Q: What does r2SCAN+rVV10 give for triclinic Ta2AgYTe6 (#2)?
A: The calculated bandgap energy is 0.0 eV.

Task: estimate the r2SCAN+U result for rhodochrosite (MnCO3) (#167).
Answer: average volume per atom 10 Å^3/atom
Experiment gives it a volume of 10.29 Å³/atom (295 K, diffraction).

Q: What does r²SCAN give for Cu3CoFe8O16 (Pmna)?
A: The largest atomic magnetic moment is 3.79 μ_B, the magnetisation μ0M is 0.16 T and the E(lowest non-FM order) − E(FM) is -261 meV per magnetic atom.

Q: What does r²SCAN give for triclinic TaCu4O4 (#1)?
A: The ρ is 7.15 g/cm^3, the energy relative to competing phases is 50 meV atom⁻¹, the energy of cohesion is 5.29 eV/atom and the total DOS at the Fermi energy is 0.03 per eV per atom.

Task: estimate the r²SCAN result for monoclinic V4LaCaNa2O10F2 (#6).
Answer: calculated bandgap energy 0.0 eV

Q: What does r²SCAN give for orthorhombic SrGePN3 (#62)?
A: The magnetization M is 0.0 Bohr magnetons per atom.

Task: estimate the r²SCAN result for hexagonal LiNO3 (#182).
Answer: ΔHf -1.0 eV/atom
Experiment gives LiNO3 (R-3c) a formation enthalpy of -482.9 kJ/mol (298.15 K, National Bureau of Standards evaluation of thermochemical measurements).

Task: estimate the r²SCAN result for MoGa2B (P-3m1).
Answer: ΔHf -0.2 eV/atom

Task: estimate the r2SCAN+U result for monoclinic GaInNi2O5 (#12) (remark: the magnetic order is undecided).
Answer: magnetization M 0.2 Bohr magnetons per atom

Task: estimate the r2SCAN+U+rVV10 result for CuCoO(AsO4) (P-1).
Answer: ρ 4.86 g/cm^3 and energy relative to competing phases 123 meV atom⁻¹

Q: What does r²SCAN give for La4Co3RhGe4 (P-42m)?
A: The magnetization M is 0.1 Bohr magnetons per atom.

Task: estimate the r2SCAN+rVV10 result for a (10-14)-oriented rhombohedral CuCaLi3Te3 surface (#160).
Answer: surface energy 0.4 J m-2